Simulation summary

Compound; Symmetry; System; Functional; Average volume per atom [Å³ per atom]; experimental value
rhombohedral LiAg2IrF6; R-3; -; r2SCAN; 12.2; -
La3N2Br3; Cmcm; -; PBE; 26.4; -
antifluorite dimagnesium plumbide; -; -; r2SCAN; 26.5; volume = 26.38 Å³/atom (293 K, diffraction)
orthorhombic Ac2Ge2F; Cmcm; -; r2SCAN; 25.7; -
orthorhombic Cs2MnS2; Ibam; -; r2SCAN; 32.9; volume = 33.54 Å³/atom (diffraction)
trigonal Zr2BBr2; P-3m1; -; PBE; 23.6; -
VBr3; P-31m; -; r²SCAN+rVV10; 27.5; -
monoclinic AgTe3; C2; -; r2SCAN; 36.9; AgTe3 (R3m): volume = 28.44 Å³/atom (diffraction)
trigonal RbKPtC2; P-3m1; -; r²SCAN+rVV10; 24.5; -
orthorhombic MoAlSi; Fdd2; -; r2SCAN; 14.2; -
orthorhombic KSi2O3N; Ama2; -; PBE; 14.1; -
ScVRe; Cmcm; -; r2SCAN; 16.9; -
Fe3O2F5; P-1; -; r²SCAN+U; 11.3; -
RaCeO3; Imma; -; r2SCAN; 17.8; -
triclinic GaSe3S3Cl3; P-1; -; r²SCAN+D4; 28.2; -
monoclinic MnCrMoO6; C2/m; -; r2SCAN; 10.0; -
hexagonal tetrachloroplumbane (PbCl4); P-6m2; -; PBE; 37.1; PbCl4 (C2/c): volume = 30.40 Å³/atom (150 K, diffraction)
tetragonal Li2CoH7; P4_2nm; -; r2SCAN; 6.8; -
trigonal molybdenum(III) chloride (MoCl3); P-31c; -; r²SCAN+U+rVV10; 24.3; MoCl3 (C2/c): volume = 22.32 Å³/atom (diffraction)
orthorhombic caesium tetrachloroferrate(III) (CsFeCl4); Cmcm; -; r²SCAN+U+rVV10; 29.8; CsFeCl4 (Pnma): volume = 32.85 Å³/atom (diffraction)
monoclinic CaIrReO6; P2_1; -; r²SCAN+rVV10; 11.9; -
tetragonal potassium tetrahydroaluminate (KAlH4); I4_1/amd; -; r2SCAN; 17.1; KAlH4 (I41/a): volume = 15.62 Å³/atom (diffraction)
monoclinic AgSn2SbSe4; C2/m; -; HSEsol; 24.6; -
trigonal PrMn2As3O12; P3; -; r2SCAN; 11.2; -
orthorhombic TiMnSi; Pnma; -; r2SCAN; 14.2; -
triclinic Au3Cl3F4; P-1; -; r²SCAN+rVV10; 19.9; -
orthorhombic silver tantalate (AgTaO3); Pnma; -; HSE06; 12.2; AgTaO3 (R3c): volume = 12.10 Å³/atom (diffraction)
orthorhombic IrSbTe; Pca2_1; -; r²SCAN+rVV10; 22.1; -
tetragonal BaAl2Te4; I422; -; HSEsol; 34.3; BaAl2Te4 (P4/nbm): volume = 34.77 Å³/atom (diffraction)
tetragonal Th4IrAs3; P4/nmm; -; r2SCAN; 26.8; -
Co6RhPd; P-6m2; -; r2SCAN; 11.8; -
tetragonal ErFe4P2; P4_2/mnm; spin polarization neglected; r2SCAN; 12.2; -